Calculated properties

Sc₃Ir₆Al₂Ga₁₉ (C2, #5) (near configuration) was studied in DFT-r2SCAN, where its lattice constant a equals 5.862 Å, its b-axis lattice constant equals 19.76 Å, its unit-cell parameter c equals 9.284 Å and its d_min(Al–Al) equals 2.838 Å.

Within DFT-r2SCAN, a Zr atom occupying an Y lattice site (Zr_{Y}) in LaYPd₆ (P4/mmm, #123) (site fraction 1/4) is found to have a lattice constant a of 4.143 Å, a unit-cell parameter c of 8.257 Å, an average bond length at the dopant site (12 nearest neighbors) of 2.848 Å and a lattice volume change on a per-atom basis of -0.932 %.

Pt₂S₂SeTe (P2/m, #10) was studied in r2SCAN+rVV10, where its lattice constant a equals 6.388 Å, its b-axis lattice constant equals 3.694 Å and its unit-cell parameter c equals 10.89 Å.

Within DFT-r2SCAN, a La atom occupying a Zr lattice site (La_{Zr}) (8-fold site) in Zr₃GeO₈ (I4̄2m, #121) (site fraction 1/12) is found to have a lattice constant a of 5.043 Å, a unit-cell parameter c of 10.70 Å, an average bond length at the dopant site (8 nearest neighbors) of 2.423 Å and a lattice volume change on a per-atom basis of 3.107 %.

Within DFT-r2SCAN, Ca₂HfPbO₆ (P2₁/c, #14) is found to have a lattice constant a of 5.601 Å, a b-axis lattice constant of 5.817 Å and a unit-cell parameter c of 9.802 Å.

An Au atom occupying a vanadium lattice site (Au_{V}) in VSe (Cmcm, #63) (site fraction 1/16) was studied in DFT-r2SCAN, where its lattice constant a equals 3.859 Å, its b-axis lattice constant equals 6.400 Å, its unit-cell parameter c equals 6.041 Å, its average bond length at the dopant site (6 nearest neighbors) equals 2.743 Å and its lattice volume change on a per-atom basis equals 1.067 %.

Zr substituting for Ta (site 2 of 2) in TaNb3P4 (Cm) (1 in 4) was studied in DFT-r2SCAN, where its lattice constant a equals 11.98 Å, its b-axis lattice constant equals 3.342 Å, its unit-cell parameter c equals 13.39 Å, its average bond length at the dopant site (6 nearest neighbors) equals 2.600 Å and its lattice volume change on a per-atom basis equals 1.162 %.

Within DFT-r2SCAN, a Si atom occupying a C lattice site (Si_{C}) (site 1 of 2) in Ti₈C₄NO₃ (R3̄m, #166) (with 25% silicon) is found to have a lattice constant a of 6.233 Å, a unit-cell parameter c of 15.32 Å, an average bond length at the dopant site (6 nearest neighbors) of 2.337 Å and a lattice volume change on a per-atom basis of 8.126 %.

A Li atom occupying a Zn lattice site (Li_{Zn}) (next to 1 Pd and 2 Zn) in Ba₃Pd₂Zn₄ (C2/m, #12) (site fraction 1/12) was studied in DFT-r2SCAN, where its lattice constant a equals 12.15 Å, its b-axis lattice constant equals 4.531 Å, its unit-cell parameter c equals 9.105 Å, its average bond length at the dopant site (3 nearest neighbors) equals 2.735 Å and its lattice volume change on a per-atom basis equals 0.813 %.

Within DFT-PBEsol, Cr₄GeC₂As (P6̄m2, #187) is found to have a lattice constant a of 2.934 Å, a unit-cell parameter c of 11.66 Å, a ρ of 7.248 g/cm³, an average nearest-neighbor distance of 2.115 Å and a shortest interatomic distance d_min of 1.965 Å.

Within DFT-HSE06, InAl₃PAs₃ (R3m, #160) is found to have a lattice constant a of 4.058 Å, a unit-cell parameter c of 39.71 Å, a ρ of 3.971 g/cm³, an average nearest-neighbor distance of 2.444 Å and a shortest interatomic distance d_min of 2.358 Å.

Within DFT-r2SCAN, Ga₂SSeTe (Cc, #9) is found to have a lattice constant a of 11.81 Å, a b-axis lattice constant of 6.961 Å, a unit-cell parameter c of 7.679 Å, a ρ of 4.651 g/cm³, an average nearest-neighbor distance of 2.349 Å and a cell angle beta (conventional cell) of 121.2 °.

A Cl atom occupying a N lattice site (Cl_{N}) in Ba₂PdCuN (P4/mmm, #123) (site fraction 1/6) was studied in DFT-r2SCAN, where its lattice constant a equals 5.706 Å, its unit-cell parameter c equals 3.816 Å, its average bond length at the dopant site (2 nearest neighbors) equals 2.248 Å and its lattice volume change on a per-atom basis equals 5.485 %.

Within DFT-PBEsol, a Cd atom occupying an Al lattice site (Cd_{Al}) (12-fold site) in UFe₄Al₈ (C2/m, #12) (site fraction 1/16) is found to have a lattice constant a of 10.02 Å, a b-axis lattice constant of 8.614 Å, a unit-cell parameter c of 4.964 Å, an average bond length at the dopant site (12 nearest neighbors) of 2.774 Å and a lattice volume change on a per-atom basis of 1.790 %.

Within DFT-r2SCAN, Ba₂CaNbO₆ (C2/m, #12) is found to have a lattice constant a of 10.41 Å, a b-axis lattice constant of 5.998 Å, a unit-cell parameter c of 6.049 Å, a ρ of 5.431 g/cm³, an average nearest-neighbor distance of 2.168 Å and a cell angle beta (conventional cell) of 125.4 °.

Li₂MgIrO₄ (P2/m, #10) was studied in DFT-r2SCAN, where its lattice constant a equals 5.046 Å, its b-axis lattice constant equals 3.062 Å and its unit-cell parameter c equals 5.079 Å.

ZrTiMo2Si4 (Pmm2) was studied in DFT-r2SCAN, where its lattice constant a equals 3.045 Å, its b-axis lattice constant equals 7.848 Å and its unit-cell parameter c equals 5.283 Å.

HfRe₂ (P6₃/mmc, #194) was studied in DFT-r2SCAN, where its lattice constant a equals 5.242 Å, its unit-cell parameter c equals 8.592 Å, its ρ equals 17.89 g/cm³, its average nearest-neighbor distance equals 2.727 Å and its average distance from Hf to its 16 nearest neighbors equals 3.107 Å. In experiments on it, a = 5.239, c = 8.584 Å.

Within DFT-r2SCAN, Ca3Ni8In (R3m) is found to have a lattice constant a of 4.973 Å and a unit-cell parameter c of 24.47 Å.

Within DFT-r2SCAN, Ca3AlO (Pm-3m) is found to have a lattice constant a of 4.824 Å.

Within DFT-r2SCAN, a Mg atom occupying a Si lattice site (Mg_{Si}) in Ba₃SiO₅ (I4/mcm, #140) (site fraction 1/4) is found to have a lattice constant a of 7.242 Å, a unit-cell parameter c of 11.57 Å, an average bond length at the dopant site (4 nearest neighbors) of 1.915 Å and a lattice volume change on a per-atom basis of 1.028 %.

Within DFT-r2SCAN, a Cl atom occupying a S lattice site (Cl_{S}) in Sr₂Fe₃O₃S₂ (Pbam, #55) (site fraction 1/8) is found to have a lattice constant a of 7.501 Å, a b-axis lattice constant of 10.08 Å, a unit-cell parameter c of 3.959 Å, an average bond length at the dopant site (4 nearest neighbors) of 2.914 Å and a lattice volume change on a per-atom basis of 0.489 %.

Within DFT-PBEsol, TbB₂ (P6/mmm, #191) is found to have a lattice constant a of 3.218 Å, a unit-cell parameter c of 3.816 Å, a ρ of 8.762 g/cm³, an average nearest-neighbor distance of 2.126 Å and a shortest interatomic distance d_min of 1.858 Å. Experimentally, TbB2 (P6/mmm) has a = 3.28, c = 3.86 Å (hexagonal) and a density of 8.34 g/cm³ (hexagonal, theoretical density).

Within DFT-r2SCAN, a Cu atom occupying a Zn lattice site (Cu_{Zn}) in MgHg₂Zn₂Se₅ (I4̄m2, #119) (site fraction 1/10) is found to have a lattice constant a of 4.184 Å, a unit-cell parameter c of 29.60 Å, an average bond length at the dopant site (4 nearest neighbors) of 2.428 Å and a lattice volume change on a per-atom basis of -0.374 %.

An In atom occupying an Ir lattice site (In_{Ir}) in IrCo₃Ag₃Cu (P4̄m2, #115) (site fraction 1/4) was studied in DFT-PBEsol, where its lattice constant a equals 3.868 Å, its unit-cell parameter c equals 7.255 Å, its average bond length at the dopant site (12 nearest neighbors) equals 2.788 Å and its lattice volume change on a per-atom basis equals 1.294 %.

Within DFT-r2SCAN, Cu substituting for Co in Co3Si (P63/mmc) (1 in 18) is found to have a lattice constant a of 4.910 Å, a unit-cell parameter c of 3.920 Å, an average bond length at the dopant site (12 nearest neighbors) of 2.454 Å and a lattice volume change on a per-atom basis of 0.683 %.

KInO₂ (P6₃/mmc, #194) was studied in DFT-HSE06, where its lattice constant a equals 3.304 Å, its unit-cell parameter c equals 12.24 Å, its ρ equals 5.333 g/cm³, its average nearest-neighbor distance equals 2.341 Å and its shortest interatomic distance d_min equals 2.217 Å.

Pt substituting for Pd (site 2 of 3) in Ba2Pd4SnSb3 (C222) (1 in 12) was studied in DFT-r2SCAN, where its lattice constant a equals 6.696 Å, its b-axis lattice constant equals 6.713 Å, its unit-cell parameter c equals 10.87 Å, its average bond length at the dopant site (4 nearest neighbors) equals 2.693 Å and its lattice volume change on a per-atom basis equals -0.043 %.

Within DFT-r2SCAN, a Bi atom occupying a Te lattice site (Bi_{Te}) (next to 6 Sn) in Sn₄Ge₂S₃Te₃ (Pm, #6) (site fraction 1/6) is found to have a lattice constant a of 7.163 Å, a b-axis lattice constant of 4.146 Å, a unit-cell parameter c of 11.24 Å, an average bond length at the dopant site (6 nearest neighbors) of 3.129 Å and a lattice volume change on a per-atom basis of -0.535 %.

An Al atom occupying a Ge lattice site (Al_{Ge}) (next to 3 Ge and 1 Sn) in Sn₅Ge₃Si₄ (P3m1, #156) (site fraction 1/9) was studied in DFT-r2SCAN, where its lattice constant a equals 4.186 Å, its unit-cell parameter c equals 21.07 Å, its average bond length at the dopant site (4 nearest neighbors) equals 2.571 Å and its lattice volume change on a per-atom basis equals -0.283 %.

Fe₃Ge (Cmcm, #63) was studied in DFT-PBEsol, where its lattice constant a equals 5.077 Å, its b-axis lattice constant equals 8.793 Å, its unit-cell parameter c equals 4.160 Å, its ρ equals 8.588 g/cm³, its average nearest-neighbor distance equals 2.493 Å and its average distance from Ge to its 12 nearest neighbors equals 2.552 Å.

Within DFT-r2SCAN, a Fe atom occupying an Ir lattice site (Fe_{Ir}) in La₂IrPd (Fm3̄m, #225) (site fraction 1/8) (remark: doubtful: the run may have ended in a false, metastable or unconverged electronic or spin state) is found to have a lattice constant a of 7.247 Å, an average bond length at the dopant site (8 nearest neighbors) of 3.185 Å and a lattice volume change on a per-atom basis of 0.403 %.